Computed values

Compound & Space group & Case & Method & Result & measured \\
\hline
Fe5Co4Pd & #83 & - & DFT-PBEsol & cell length a 6.373 Å; lattice parameter c 2.816 Å; crystal density 9.019 g/cm^3; mean nearest-neighbor separation 2.435 Å; minimum first-shell distance around Pd 2.573 Å; maximum first-shell Pd–neighbour separation r_max 2.816 Å & - \\
WRuIr2O8 & Pmmm & -1.5% biaxial strain in the (001) plane & DFT-PBE & cell length a 3.079 Å; b 6.385 Å; lattice parameter c 6.617 Å; crystal density 10.18 g/cm^3; mean nearest-neighbor separation 1.963 Å; minimum first-shell distance around Ru 1.933 Å & - \\
Hf3Zr2C4N & Cm & -1% biaxial strain in the (100) plane & DFT-PBEsol & cell length a 10.84 Å; b 3.229 Å; lattice parameter c 7.907 Å; crystal density 10.72 g/cm^3; mean nearest-neighbor separation 2.275 Å; minimum first-shell distance around Zr 2.283 Å & - \\
tetragonal Mn3Ga & - & - & DFT-PBEsol & cell length a 3.727 Å; lattice parameter c 6.946 Å; crystal density 8.073 g/cm^3; mean nearest-neighbor separation 2.547 Å; minimum first-shell distance around Mn 2.547 Å; maximum first-shell Mn–neighbour separation r_max 2.635 Å & a = 3.91, c = 7.113 Å (D0_22, polycrystal, annealed at 400 C, XRD Rietveld refinement), density = 7184 kg/m³ (tetragonal, 300 K, from X-ray cell) \\
In2PAs & #156 & - & DFT (LDA) & cell length a 4.178 Å; lattice parameter c 20.64 Å; crystal density 5.357 g/cm^3; mean nearest-neighbor separation 2.555 Å & - \\
In2O3 & C2/m & -1% uniaxial strain along [001] & DFT-PBEsol & cell length a 12.18 Å; b 3.324 Å; lattice parameter c 6.795 Å; crystal density 6.987 g/cm^3; mean nearest-neighbor separation 2.086 Å; minimum first-shell distance around In 2.066 Å & unstrained In2O3 (bcc, Ia-3): density = 7.18 g/cm³ \\
9R Li & R-3m & -1% uniaxial strain along [0001] & DFT-PBEsol & cell length a 3.045 Å; lattice parameter c 22.38 Å; crystal density 0.577 g/cm^3; mean nearest-neighbor separation 3.044 Å; minimum first-shell distance around Li 3.044 Å; maximum first-shell Li–neighbour separation r_max 3.046 Å & unstrained Li (9-layer polytype, R-3m): a = 3.101, c = 22.765 Å (polycrystal, 20 K, neutron powder diffraction by Berliner et al.); unstrained Li (Im-3m): density = 0.534 g/cm³ (at STP) \\
Ta2Nb3C2N3 & Amm2 & - & DFT (r2SCAN) & cell length a 2.868 Å; b 2.994 Å; lattice parameter c 25.85 Å; crystal density 10.57 g/cm^3; mean nearest-neighbor separation 2.230 Å; minimum first-shell distance around N 2.197 Å & - \\